{"formula": "boron nitride", "sg": "P-6m2", "experiment": "optical gap = 6.04 eV (deep-UV cryogenic micro-photoluminescence of the exciton)", "xc": "HSE06@PBE", "calculated band-gap energy [eV]": 5.69}
{"formula": "WMoO6", "sg": "P4cc", "case": "neutral Mo-on-W antisite, 32-atom cell", "xc": "HSE06@PBE", "calculated largest energy gap near the Fermi level [eV]": 2.345, "calculated HOMO-LUMO gap [eV]": 2.345}
{"formula": "SnGeSb4Se8", "sg": "Cm", "case": "2D sheet, 1L nanosheet", "xc": "vdW-DF-cx", "remark": "doubtful: it includes the strain energy of another functional's geometry", "E_form [eV/atom]": -0.25}
{"formula": "GaAlNP", "sg": "P3m1", "case": "neutral Ga vacancy defect (next to 1 N and 3 P), -1% biaxial strain in the (0001) plane of the ordered structure, 32-atom supercell", "xc": "PBE0", "remark": "doubtful", "cell spin magnetic moment [Bohr magnetons]": 0.500, "largest single-site spin moment (m_max) [Bohr magnetons]": 0.068}
{"formula": "Al2NP", "sg": "R3m", "xc": "vdW-DF", "calculated band-gap energy [eV]": 0.00}
{"formula": "Cu2Al3", "sg": "P-3m1", "case": "(0001) face, 15.0 Å thick film", "xc": "DFT (PBEsol)", "average nearest-neighbor distance [Å]": 2.470, "extent of the slab's atomic coordinates along the surface normal [Å]": 13.54, "minimum nearest-neighbour distance [Å]": 2.421}
{"formula": "BiSb3S2Te4", "sg": "Cm", "xc": "HSE06@PBE", "remark": "doubtful: the step to a band edge, which was taken from another method's bands, may not hold here", "calculated band-gap energy [eV]": 0.00}
{"formula": "Ta2V", "sg": "I4/mmm", "case": "(110) face, 11.2 Å thick film", "xc": "DFT (PBEsol)", "average nearest-neighbor distance [Å]": 2.625, "extent of the slab's atomic coordinates along the surface normal [Å]": 8.791, "minimum nearest-neighbour distance [Å]": 2.596}